Calculated properties

When lead zirconate titanate 50/50 (Pb2ZrTiO6) (space group P4/mmm) is calculated with DFT-LDA, the calculated band gap is 1.6 eV. When HfZrCN (space group P3m1) (uniaxially strained by +1.2% along [1-100]) is calculated with optB88-vdW, the volume is 12 Å³/atom. We ran HSE on cubic strontium difluoride and found that its calculated smallest direct gap is 8.925 eV. We ran SevenNet-l3i5 (machine-learned potential) on Fe3NiSb4 (space group P2/m) and found that its lowest optical phonon at the zone centre (negative if imaginary) is 39.83 cm⁻¹. We ran GGA-PBEsol on sodium ferrite (NaFeO2) (space group C2/m) and found that its volume is 10 Å³/atom. As measured, NaFeO2 (Pna21) has a volume of 13.60 Å³/atom (diffraction). We ran GGA-PBEsol on MoSiC2 (space group P63mc) ((0001) biaxial strain, ε = +1%) and found that its strain normal to the (0001) plane is -0.547 %. When Zr2CN (space group P4/mmm) (+3% strain along [001], no Poisson relaxation) is calculated with MACE-MPA-0 (machine-learned potential), the energy relative to the unstrained cell is 16.68 meV/atom and the uniaxial stress, positive in tension is 13.33 GPa. We ran GGA-PBE on YScGa4N6 (space group Cm) (+2.4% (001) biaxial strain, out-of-plane dimension fixed) and found that its mean distance to the nearest neighbour is 2.035 Å, its shortest distance from Y to its first shell of neighbours is 2.282 Å and its longest distance from Y to its first shell of neighbours is 2.394 Å. We ran GGA-PBEsol on Sn3GeSi6 (space group R3m) and found that its lattice constant a is 4.088 Å, its lattice constant c is 50.37 Å, its density is 4.080 g/cm³ and its mean distance to the nearest neighbour is 2.447 Å. We ran revTPSS on TiMoCN (space group R3m) (lattice parameters set to TiZrCN values) and found that its density of states within about 0.2 eV of the Fermi level is 0.455 states/eV per atom and its mean Fermi velocity is 4.403 10⁵ m/s. We ran GGA-PBE on Cu3Ag3Sn2 (space group P4mm) and found that its formation energy is 0.1 eV/atom. We ran GGA-PBE on YFeNi4Se8 (space group F-43m) and found that its formation energy is -0.4 eV/atom. When cadmium indium selenide (CdIn2Se4) (space group I-42m) (at a pressure of 3 GPa) is calculated with B3LYP, the calculated band gap is 1.8 eV. Measurements on CdIn2Se4 (α, P-42m) at ambient pressure find a band gap of 1.55 eV (indirect, photoconductivity). We ran DFT-LDA on LaYIn2O6 (space group P3m1) (at 9 GPa) and found that its calculated band gap is 1.6 eV. We ran PET-OMat-S (machine-learned potential) on Li2TaAsO6 (space group R-3) and found that its bulk modulus is 161 GPa. When MgCuZn (space group Imma) is calculated with GGA-PBEsol, the lattice constant a is 4.994 Å, the lattice constant b is 5.040 Å, the lattice constant c is 7.023 Å, the density is 5.758 g/cm³, the mean distance to the nearest neighbour is 2.631 Å and the shortest distance from Mg to its first shell of neighbours is 2.901 Å.